Compound, Symmetry, Case, experiment, Functional, Result
CdMgTe2, Pmm2, -, -, PBEsol, volume 33.8 Å^3/atom
Al2CuRhTi2, "P-6m2, No. 187", -, -, HSEsol+SOC, volume 14.2 Å^3/atom
A15 Cr3Pt, Pm-3n, at 1.5 GPa, Cr3Pt (Pm-3n) at ambient pressure: volume 13.03 Å³/atom (diffraction), r2SCAN, volume 12.4 Å^3/atom
Ca2CuO2I, R-3m, -, -, r2SCAN, density ρ 4.035 g cm⁻³; average nearest-neighbor distance 2.222 Å; a 3.861 Å; unit cell dimension c 28.94 Å; mean bond length between the I site and its 6 nearest neighbours 3.304 Å